* CdI2-type HfS$_2$, Ge$_{S}$, 12.5% Ge doping: r2SCAN+D3(BJ) calculated maximum bandgap in the neighbourhood of the Fermi energy 0.352 eV, calculated HOMO-LUMO energy gap ΔE$_{HL}$ 0.000 eV [experiment: undoped HfS2 (1T layered, P-3m1): band gap 2.0 eV]
* ZrScS$_3$ in P$\bar{6}$c2: DFT (r2SCAN) elastic stiffness c33 168.0 GPa, elastic stiffness c44 46.67 GPa, Poisson's ratio ν$_H$ in the Hill approximation 0.181, polycrystalline P-wave velocity 5.366 km s⁻¹, v$_t$ (polycrystal) 3.350 km s⁻¹, Debye temperature from elastic constants 392.5 K
* Al$_2$NiSc in Cmcm, (001) surface, 6.6 Å thick film: SevenNet-0 (machine-learned potential) surface energy γ 1.54 J/m^2
* Sn$_2$SrCs$_2$S$_4$ in C2/m: DFT (r2SCAN) calculated maximum bandgap in the neighbourhood of the Fermi energy 1.165 eV, calculated HOMO-LUMO energy gap ΔE$_{HL}$ 1.165 eV
* Cu$_2$ZrSi$_2$ in I4/mmm, (100) surface, 5.6 Å thick film: DFT (r2SCAN) WF 4.54 eV
* Ag$_2$CaBa$_2$S$_4$ in C2/m: DFT (PBEsol) electron effective mass m* 0.30 m₀
* Hg$_3$Cd$_2$SeTe$_4$ in C2: PET-MAD-S 1.6 (machine-learned potential) V/N 34.1 Å³ per atom
* Rh$_4$IrNb$_5$ in P4/mmm, (101) surface, 11.2 Å thick film: r2SCAN+D3(BJ) surface energy γ 3.16 J/m^2
* PbLa$_3$C in R$\bar{3}$m, Al$_{Pb}$, substitution level 1/7: DFT (r2SCAN) lattice parameter a 7.409 Å, lattice constant c 9.071 Å, average of the 12 shortest interatomic distances from the doping site 3.669 Å, relative change in mean atomic volume -0.119 %
* Ni2GaS3 in Cc, neutral Ga-on-Ni antisite (site 2 of 2), 36-atom cell: DFT (r2SCAN) electronic density of states near the Fermi level (within about 0.4 eV) 0.706 states/eV per atom
* Pt$_5$ZrSb in P4/mmm, Sc$_{Zr}$, substitution level 1/4: DFT (r2SCAN) substitution energy -0.36 eV
* Sc$_5$Sb$_4$Te in I4/m, (001) surface, 5.8 Å thick film: DFT (PBEsol) surface energy γ 0.59 J/m^2
* K2NiF4-type RuSr$_2$O$_4$, Y$_{Sr}$, substitution level 1/10: DFT (PBEsol) electronic density of states near the Fermi level (within about 0.4 eV) 0.458 states/eV per atom
* Al$_2$Sc$_6$PO$_{11}$ in P1, small pair separation: r2SCAN+rVV10 calculated maximum bandgap in the neighbourhood of the Fermi energy 2.297 eV, calculated HOMO-LUMO energy gap ΔE$_{HL}$ 2.297 eV
* ZnAg$_5$Mg in P4/mmm, V$_{Ag}^{0}$ (12-fold site), relative to the pure elements, supercell of 28 atoms: DFT (r2SCAN) defect formation energy 0.81 eV
* V7Pt in Im-3m, Al substituting for Pt, 1 in 4: PET-OMat-S (machine-learned potential) substitution energy 1.10 eV